Computed values

formula & symmetry & system & measured & method & mean atomic volume [Å³ per atom] \\
\hline
ScAgGa & Imm2 & - & - & HSE03 & 18.8 \\
tetragonal Ag-Pd-Au compound AgPdAu6 & I4/mmm, no. 139 & - & - & HSE06 & 17.2 \\
trigonal titanium niobium carbide (Ti5NbC3) & P31m, no. 157 & - & - & r2SCAN & 13.3 \\
tetragonal La2MgO6Si & I4/m, no. 87 & (001)-plane biaxial strain: +2.4% & - & mBEEF & 11.4 \\
monoclinic calcium magnesium nitride (Ca2MgN2) & C2/m, no. 12 & (001)-plane biaxial strain: +1% & - & PBEsol & 17.2 \\
triclinic Au2Br5I3Tl2 & P1, no. 1 & (001)-plane biaxial strain: +1.5% & - & r2SCAN+rVV10 & 35.3 \\
hexagonal lanthanum ruthenium boride (LaRu3B2) & P6/mmm, no. 191 & - & volume = 13.63 Å³/atom (diffraction) & r2SCAN & 13.6 \\
LaRu2B2 & I4/mmm & - & - & PBEsol & 15.6 \\